Calculated properties

| Compound | Space group | System | Functional | Remark | Result | expt. |
|---|---|---|---|---|---|---|
| PtPdSi2 | Pmn21 | (010) surface, 16.7 Å film | DFT (PBE) | - | N(E) within ~0.2 eV of EF 0.383 states/eV per atom | - |
| VSn2S6 | C2/m | sheet, 2 layers | r²SCAN+rVV10 | - | maximum site-projected spin moment 1.171 μB | - |
| ZrHfN2 | R-3m | (10-10) facet, film 3.7 angstroms in thickness | DFT (PBEsol) | - | N(E) within ~0.2 eV of EF 0.490 states/eV per atom | - |
| Heusler Co2AlTi | - | - | DFT (PBE) | doubtful | N(E) within ~0.4 eV of EF 0.784 states/eV per atom; maximum site-projected spin moment 0.000 μB; polarization-averaged intraband plasma energy 3.557 eV; product of resistivity and electron mean free path, averaged over directions 9.578 10⁻¹⁶ Ω m²; energy of mixing ΔE_mix (reference states: TiCo and AlCo, both in space group Pm-3m) -116.4 meV atom⁻¹; spin polarization near the Fermi level 54.84 % | ordered moment 0.35 μB (for Co) |
| SnZn4SiO8 | I-4 | - | HSE06@PBE | - | computed max. energy gap near EF 3.614 eV; computed HOMO-LUMO energy gap ΔEHL 3.614 eV | - |
| antimony(III) selenide | - | 2D sheet | DFT (r2SCAN) | - | ionisation energy 5.43 eV | - |
| Ga3InCu4O8 | P2/m | Pd at the Cu position (site 2 of 2), Pd doping level: 25% | DFT (r2SCAN) | - | a-axis lattice constant 5.291 Å; b lattice parameter 3.025 Å; unit cell dimension c 11.68 Å; avg. dopant–NN distance (2 neighbors) 1.998 Å; relative variation of the volume per atom 0.918 % | - |
| In4Ag6AuNi | Cm | - | PET-OMat-S (machine-learned potential) | - | E_form -0.04 eV per atom | - |
| sphalerite-type cadmium telluride | - | (1 1 0) facet, film 11.4 angstroms in thickness | DFT (PBEsol) | - | ionisation energy 5.24 eV | ionisation energy 5.78 eV ((110) face) |
| TiHf2SiO8 | Cmm2 | neutral vacant O site (site 2 of 4), 24-site supercell, all Δμ = 0 relative to the elemental phases | MACE-MPA-0 (machine-learned potential) | - | formation energy E_f 5.10 eV | - |
| GaInS3 | R32 | Sn at the In position, site fraction 1/6 | DFT (r2SCAN) | doubtful: it includes the strain energy of another functional's geometry | energy of substitution 1.28 eV | - |
| orthorhombic NiGe | Pnma | (010) surface, 5.2 Å film | DFT (PBE) | - | N(E) within ~0.4 eV of EF 0.576 states/eV per atom | - |